When CdBe3S3Se(11-20) surface (R3m) (7.2 Å thick film) is calculated with HSE03, the calculated lowest direct bandgap is 3.097 eV.

We ran HSE06 hybrid DFT on GaSb-I and found that its calculated lowest direct bandgap is 0.466 eV. In experiments on it, the band gap is 0.67 eV.

We ran HSE06@PBE on the (100) surface of CdHgS2 (Pmn21) (4.2 Å film) and found that its calculated lowest direct bandgap is 2.768 eV.

When a 2D form of claudetite (As2O3) (P21/c) (2L) is calculated with HSE06@PBE, the calculated lowest direct bandgap is 5.348 eV. Measurements on bulk As2O3 (monoclinic, P21/c) find a band gap of 4.0 eV.

We ran r2SCAN meta-GGA on SbPO4 (P21/m) and found that its calculated lowest direct bandgap is 4.291 eV.

We ran HSE06 hybrid DFT on FeTeSe (Pmn21) and found that its calculated lowest direct bandgap is 1.473 eV.

We ran DFT-LDA on a 2D form of romarchite (SnO) (3L) and found that its calculated lowest direct bandgap is 1.838 eV. As measured, bulk SnO (P4/nmm) has a smallest direct gap of 2.5 eV.

We ran DFT (PBEsol) on a (010) film of MgZnO2 (about 11 Å thick ({10-10} on the underlying hexagonal axes), with Sn for the outermost Mg) and found that its calculated lowest direct bandgap is 2.354 eV.

When Sn3SSe2 (P-3m1) is calculated with HSE06 hybrid DFT (remark: doubtful: the k-points may have missed a band edge, or a crossing of bands), the calculated lowest direct bandgap is 0.295 eV.

When a 2D form of ordered W0.5Mo0.5Se2 (Pmmn) (3L) is calculated with HSE06@PBE, the calculated lowest direct bandgap is 1.690 eV. In the lab, bulk W0.5Mo0.5Se2 (alloy, P63/mmc) shows a smallest direct gap of 1.56 eV (optical absorption at room temperature).

We ran HSE06@PBE on AgLi2Sb(100) surface (Cmcm) (12.1 Å thick film) and found that its calculated lowest direct bandgap is 0.752 eV.

When a sheet of Bi2Sb2S3Te3 (Cm) (1 layer) is calculated with SCAN, the calculated lowest direct bandgap is 1.219 eV.

We ran HSE06@PBE on a 2D form of ordered SnS1.5Se0.5 (Pmc21) (2L) and found that its calculated lowest direct bandgap is 1.648 eV.

We ran HSE06@PBE on a 2D form of ordered GaSe0.5S0.5 (P-3m1) (2L) and found that its calculated lowest direct bandgap is 2.679 eV.

When CdKSb(100) surface (P4/nmm) (19.2 Å thick film) is calculated with DFT (PBEsol), the calculated lowest direct bandgap is 0.271 eV.

When a 2D form of BiTeI (P3m1) (2L) is calculated with PBEsol+D3(BJ), the calculated lowest direct bandgap is 1.398 eV. Experimentally, bulk BiTeI (P-3m1) has a band gap of 0.38 eV.

When ordered Sn0.5Ge0.5N(010) surface (Ima2) (11.7 Å thick film) is calculated with HSE06@PBE, the calculated lowest direct bandgap is 1.707 eV.

We ran DFT (PBEsol) on Al2GeSiO7 (Cm) and found that its calculated lowest direct bandgap is 3.667 eV.

When wurtzite Si0.5Ge0.5 (P63mc) is calculated with HSE06 hybrid DFT, the calculated lowest direct bandgap is 1.041 eV.

When a 2D form of aurivilliusite (Hg2OI) (2L) is calculated with vdW-DF-cx (remark: doubtful: the cells may differ in a second way, such as a distortion that only some of them made, so their differences needn't come from the stated change), the calculated lowest direct bandgap is 2.021 eV.

When the (11-20) surface of alpha-LiGaO2 (R-3m) (5.8 Å film) is calculated with HSE06@PBE, the calculated lowest direct bandgap is 4.177 eV. Experimentally, bulk LiGaO2 (Pna21) has a band gap of 5.2 eV.

When baddeleyite-type HfO2 is calculated with HSE06@PBE, the calculated lowest direct bandgap is 5.948 eV. Experiment gives it a smallest direct gap of 5.61 eV (monoclinic, powder, 300 K, diffuse reflectance).

We ran PBE0@PBE on the (010) surface of HfZrO4 (P21/m) (5.4 Å film) and found that its calculated lowest direct bandgap is 5.471 eV.

When AlGaInP3(010) surface (Imm2) (4.0 Å thick film) is calculated with HSE06@PBE, the calculated lowest direct bandgap is 2.521 eV.